First-principles data

Task: estimate the DFT-HSE06 result for Mg5S3SeTe [Imm2].
Answer: calculated E$_{g}$^dir 2.817 eV

Q: What does optB88-vdW give for ordered PbS$_{0.6}$Se$_{0.4}$ [R-3m, no. 166]?
A: The elastic stiffness constant C$_{33}$ is 73.67 GPa, the elastic stiffness constant C$_{44}$ is 40.73 GPa, the isotropic Poisson ratio (VRH) is 0.255, the polycrystalline longitudinal elastic wave velocity v$_{l}$ is 3.441 km s⁻¹, the transverse elastic wave velocity in the polycrystal is 1.974 km s⁻¹ and the Debye temperature from elastic constants is 212.0 K.

Task: estimate the DFT-HSE06 result for IrRuGe$_{4}$ [P4/mmm, no. 123].
Answer: calculated bandgap energy 0.00 eV

Q: What does rVV10 give for SiGeCl4 [Pmn21]?
A: The wavenumber of the lowest-lying optical phonon at the Brillouin zone centre (negative if imaginary) is 18.22 cm^-1.

Q: What does DFT-HSE06 give for LuAlTa$_{2}$O$_{8}$ [P2/m, no. 10]?
A: The calculated E$_{g}$^dir is 3.909 eV.

Q: What does PBEsol on HSE06 bands with spin–orbit coupling give for r-BN?
A: The directionally averaged electron mobility at 300 K is 257.8 cm²/(V s), the μ$_{n}$ (⊥ c, T = 300 K) is 304.1 cm²/(V s), the electron mobility parallel to c at 300 K is 165.3 cm²/(V s), the isotropically averaged hole mobility (T = 300 K) is 144.7 cm²/(V s), the basal-plane hole mobility at 300 K is 203.4 cm²/(V s) and the hole mobility μ$_{h}$ along [001] at 300 K is 27.41 cm²/(V s).
Measurements on BN (cubic, F-43m) find an electron mobility of 200 cm²/(V s) (300 K), a hole mobility of 500 cm²/(V s) (300 K, p-type, acceptor concentration 5e18 cm-3), a hole mobility of 500 cm²/(V s) (5e+18 carriers per cm³, Hall mobility, p-type) and a hole mobility of 500 cm²/(V s) (300 K). Measurements on BN (zincblende, F-43m) find an electron mobility of 200 cm²/(V s) (n-type, highest achieved, donor density 6e16 cm-3).

Q: What does MACE-MPA-0 (machine-learned potential) give for AuHg$_{2}$BSe$_{4}$ [I-4, no. 82]?
A: The ΔE$_{f}$ is -0.08 eV/atom.

Q: What does DFT-r2SCAN give for Ge2Si [P-3m1]?
A: The a-axis lattice constant is 3.953 Å, the lattice constant c is 9.677 Å, the calculated density is 4.396 g/cc, the average distance from each atom to its closest neighbor is 2.412 Å, the shortest bond length from Ge to its first coordination sphere is 2.404 Å and the d$_{max}$ from Ge to its first coordination shell is 2.448 Å.

Q: What does DFT-r2SCAN give for ordered Ba$_{0.75}$Sr$_{0.25}$ [Cmmm, no. 65]?
A: The V/N is 62.7 A^3/atom.

Q: What does SG4 give for La$_{2}$TeSeO$_{6}$F$_{2}$ [P1, no. 1]?
A: The ⟨ε$_{∞}$⟩ is 3.121 and the polarization-averaged long-wavelength refractive index is 1.767.

Task: estimate the HSEsol result for LaAu$_{2}$Pb$_{2}$ [I4/mmm, no. 139].
Answer: wavenumber of the lowest-lying optical phonon at the Brillouin zone centre (negative if imaginary) -45.66 cm^-1

Task: estimate the DFT-HSE06 result for Ta$_{3}$Ni [P4/mmm, no. 123].
Answer: ΔE$_{f}$ -0.01 eV/atom

Q: What does DFT-PBEsol give for Heusler LiPd$_{2}$Ge?
A: The calculated density is 9.039 g/cc, the average distance from each atom to its closest neighbor is 2.594 Å, the a-axis lattice constant is 5.990 Å and the average Pd-site bond length (8 nearest neighbors) is 2.594 Å.
Experiment gives LiPd2Ge (Fm-3m) a = 6.008 Å (Heusler L21, 300 K, powder XRD).

Task: estimate the DFT-r2SCAN result for MgAgCl3 [P-31m] (-1.2% biaxial strain in the (11-20) plane).
Answer: V/N 22.8 A^3/atom

Q: What does MACE-MPA-0 (machine-learned potential) give for Ba$_{3}$Lu$_{2}$S$_{6}$ [I4/mmm, no. 139] (remark: without LO-TO splitting)?
A: The highest-frequency Γ mode without LO–TO splitting is 353 cm^-1.

Q: What does DFT-r2SCAN give for BaAuSi$_{2}$P$_{3}$ [P2$_{1}$/m, no. 11]?
A: The static dielectric constant is 15.0.

Q: What does DFT-PBEsol give for Sn$_{4}$Se$_{5}$ [I4/m, no. 87] (at the lattice parameters of Sn$_{4}$S$_{5}$)?
A: The wavenumber of the lowest-lying optical phonon at the Brillouin zone centre (negative if imaginary) is 18.49 cm^-1.

Task: estimate the HISS result for Ti$_{4}$Al [I4/m, no. 87].
Answer: V/N 16.7 A^3/atom

Q: What does DFT-PBEsol give for CsScGeBr3Cl3 [P1] (remark: without LO-TO splitting)?
A: The highest-frequency Γ mode without LO–TO splitting is 298 cm^-1.

Task: estimate the PBEsol+DMFT result for Sr$_{2}$FeO$_{2}$Cl$_{2}$ [I4/mmm, no. 139].
Answer: maximum dynamically screened moment of a d shell in the paramagnetic state 3.801 μ_B and maximum instantaneous local moment of a d shell 3.828 μ_B

Q: What does r2SCAN-L give for NbP [R3m, no. 160]?
A: The V/N is 16.2 A^3/atom.

Q: What does DFT-PBEsol give for ScNi$_{4}$In [Cmmm, no. 65]?
A: The wavenumber of the lowest-lying optical phonon at the Brillouin zone centre (negative if imaginary) is 20.99 cm^-1.

Q: What does SG4 give for 4H-Ge [P63/mmc] (-0.8% uniaxial strain along [11-20])?
A: The strain energy is 0.540 meV per atom and the uniaxial tensile stress (negative in compression) is -0.932 GPa.

Q: What does GFN1-xTB (tight binding) give for Ga6PAs4Sb [Pmm2]?
A: The V/N is 24.6 A^3/atom.